Calculated properties

formula & symmetry & system & functional & mean atomic volume [Å³ per atom] & lab value \\
\hline
hexagonal MoTiN$_2$ & P$\bar{6}$m2 & biaxially strained by -0.5% in the (0001) plane & PET-MAD-S 1.6 (machine-learned potential) & 9.8 & - \\
Y3In2Ga3 & P-6m2 & - & LDA & 22.9 & - \\
shandite-type Pb$_2$Ni$_3$Se$_2$ & - & - & PW91 & 19.4 & volume 18.59 Å³/atom (diffraction) \\
rhombohedral SnAg & R$\bar{3}$m & - & PET-OMat-S (machine-learned potential) & 22.8 & - \\
AuSn8Sb & C222 & - & r²SCAN & 27.6 & - \\
tetragonal Ga$_2$CuMn & P4/mmm & - & PBEsol & 12.9 & - \\
orthorhombic ZrGe$_2$SiO$_8$ & Cmmm & biaxially strained by +1.6% in the (001) plane & PBEsol & 10.1 & - \\
Janus SnSSe & P3m1 & - & PET-OMAD-S+D3(BJ) (machine-learned potential) & 22.3 & - \\
hexagonal Na$_3$N & P6$_3$/mmc & - & PBEsol & 16.1 & Na3N (Pm-3m): volume 26.37 Å³/atom (293 K, diffraction) \\
monoclinic SnZn$_2$GeO$_6$ & C2/m & - & rigid-ion Morse (force field) & 11.5 & - \\
rhombohedral ordered Hf$_{0.5}$Zr$_{0.5}$O$_2$ & R$\bar{3}$m & at p = 2 GPa & PBEsol & 10.7 & - \\
orthorhombic NiTiGe$_2$ & Pmn2$_1$ & biaxially strained by -0.75% in the (001) plane & LDA & 13.7 & - \\
AlGaSb2 & P3m1 & - & PET-MAD-S 1.6 (machine-learned potential) & 29.2 & - \\
cubic Al$_3$BAs$_4$ & P$\bar{4}$3m & - & r2SCAN+D4 & 20.2 & - \\
La2FeSnS6 & Fm-3m & - & MACE-MPA-0 (machine-learned potential) & 21.8 & - \\
MgCaSi$_2$O$_6$ diopside & - & - & PBE & 11.4 & volume 10.93 Å³/atom (10 K, diffraction) \\
hexagonal WS$_2$ & P6$_3$/mmc & - & PET-OMAD-S+D3(BJ) (machine-learned potential) & 16.5 & volume 17.68 Å³/atom (diffraction) \\
orthorhombic Ti$_2$BiKO$_6$ & Pmm2 & - & PBEsol & 12.7 & - \\
AlB2-type ScB$_2$ & P6/mmm & - & r²SCAN & 10.1 & volume 10.08 Å³/atom (diffraction) \\
monoclinic Mn$_3$Cs$_2$O$_4$ & C2/c & - & PBE+U & 18.8 & - \\
monoclinic Fe$_3$Ru$_3$La$_2$Si$_4$ & P2/m & uniaxial [010] strain of -1.5% & PBE & 15.9 & - \\
tetragonal Zr$_3$Pb$_2$CaO$_9$ & P4mm & - & PBEsol & 14.3 & - \\
tetragonal CoVSi$_2$ & P4/mmm & - & PBE & 11.8 & - \\
rhombohedral Al$_3$In$_2$NP$_4$ & R3m & - & PBEsol & 20.2 & - \\